Y3HfO6 [P21/m, #11]
functional: r²SCAN
largest site-resolved magnetic moment: 0.17 μ_B
net magnetization: 0.00 T
energy of the lowest non-ferromagnetic order relative to the ferromagnetic state: -72 meV per magnetic atom

Yb3Al5O12 garnet
functional: HSE06+D3
remark: the magnetic order is undecided
largest site-resolved magnetic moment: 0.98 μ_B
net magnetization: 0.00 T
energy of the lowest non-ferromagnetic order relative to the ferromagnetic state: 0.0 meV per magnetic atom

WSi15C16 [I-43m, #217]
functional: r²SCAN
largest site-resolved magnetic moment: 0.76 μ_B
net magnetization: 0.00 T
energy of the lowest non-ferromagnetic order relative to the ferromagnetic state: -4 meV per magnetic atom

V12O29 [C2/m, #12]
functional: r2SCAN+U
remark: the magnetic order is undecided
largest site-resolved magnetic moment: 0.40 μ_B
net magnetization: 0.05 T
magnitude of the spin polarisation P at the Fermi energy: 99 %
energy of the lowest non-ferromagnetic order relative to the ferromagnetic state: 0.0 meV per magnetic atom

Zn2NiTa2O8 [C2/c, #15]
functional: r2SCAN+U
remark: the magnetic order is undecided
largest site-resolved magnetic moment: 1.72 μ_B
net magnetization: 0.16 T
energy of the lowest non-ferromagnetic order relative to the ferromagnetic state: 0.0 meV per magnetic atom

Ba3MnNb2O9 [P-3m1, #164]
functional: r²SCAN
largest site-resolved magnetic moment: 4.17 μ_B
net magnetization: 0.00 T
energy of the lowest non-ferromagnetic order relative to the ferromagnetic state: -7 meV per magnetic atom
measured: ordered moment 4.91 μB (for Mn, 1.5 K, neutron powder diffraction), saturation moment per atom 0.3267 μB (polycrystal, in a saturating field, 1.5 K, dc magnetization up to 35 T)

MnVO4 [Cmcm, #63]
functional: r2SCAN+U
largest site-resolved magnetic moment: 3.37 μ_B
net magnetization: 0.00 T
energy of the lowest non-ferromagnetic order relative to the ferromagnetic state: -41 meV per magnetic atom

pyrochlore Lu2V2O7 [Fd-3m, #227]
functional: r2SCAN+U
largest site-resolved magnetic moment: 0.84 μ_B
net magnetization: 0.19 T
energy of the lowest non-ferromagnetic order relative to the ferromagnetic state: 5.9 meV per magnetic atom
measured: ordered moment 0.95 μB (powder, for V, 5 K, SQUID saturation moment per V), net moment 0.176 μB/atom (at 5 K, by magnetisation measurements, on a polycrystal)

Ba12Sr4MnTi15O48 [Cm, #8]
functional: r2SCANh
remark: the magnetic order is undecided
largest site-resolved magnetic moment: 2.48 μ_B
net magnetization: 0.03 T

Fe4O5 [Cmcm]
functional: r²SCAN
remark: the magnetic order is undecided
largest site-resolved magnetic moment: 3.68 μ_B
net magnetization: 0.58 T
magnitude of the spin polarisation P at the Fermi energy: 24 %
energy of the lowest non-ferromagnetic order relative to the ferromagnetic state: -96 meV per magnetic atom

Cu8Al15VO32 [C2/m, #12]
functional: r2SCAN+U
remark: the magnetic order is undecided
largest site-resolved magnetic moment: 1.33 μ_B
net magnetization: 0.04 T
energy of the lowest non-ferromagnetic order relative to the ferromagnetic state: -21 meV per magnetic atom

Sn8Ge15VO48 [P1, #1]
functional: r²SCAN
remark: the magnetic order is undecided
largest site-resolved magnetic moment: 0.69 μ_B
net magnetization: 0.01 T
energy of the lowest non-ferromagnetic order relative to the ferromagnetic state: 0.0 meV per magnetic atom

Sc5ZrCu4 [P4/mmm, #123]
functional: r²SCAN
remark: the magnetic order is undecided
largest site-resolved magnetic moment: 0.25 μ_B
net magnetization: 0.00 T
magnitude of the spin polarisation P at the Fermi energy: 0.00 %
energy of the lowest non-ferromagnetic order relative to the ferromagnetic state: -2 meV per magnetic atom

Sc17TiMo3O36 [P1, #1]
functional: r²SCAN
remark: the magnetic order is undecided
largest site-resolved magnetic moment: 0.48 μ_B
net magnetization: 0.02 T
energy of the lowest non-ferromagnetic order relative to the ferromagnetic state: 0.0 meV per magnetic atom

spinel MnRh2O4
functional: HSE06
largest site-resolved magnetic moment: 4.07 μ_B
net magnetization: 0.00 T
energy of the lowest non-ferromagnetic order relative to the ferromagnetic state: -10 meV per magnetic atom

Ba6Ru3O12Cl2 [P-3m1, #164]
functional: r²SCAN
largest site-resolved magnetic moment: 1.37 μ_B
net magnetization: 0.00 T
energy of the lowest non-ferromagnetic order relative to the ferromagnetic state: -26 meV per magnetic atom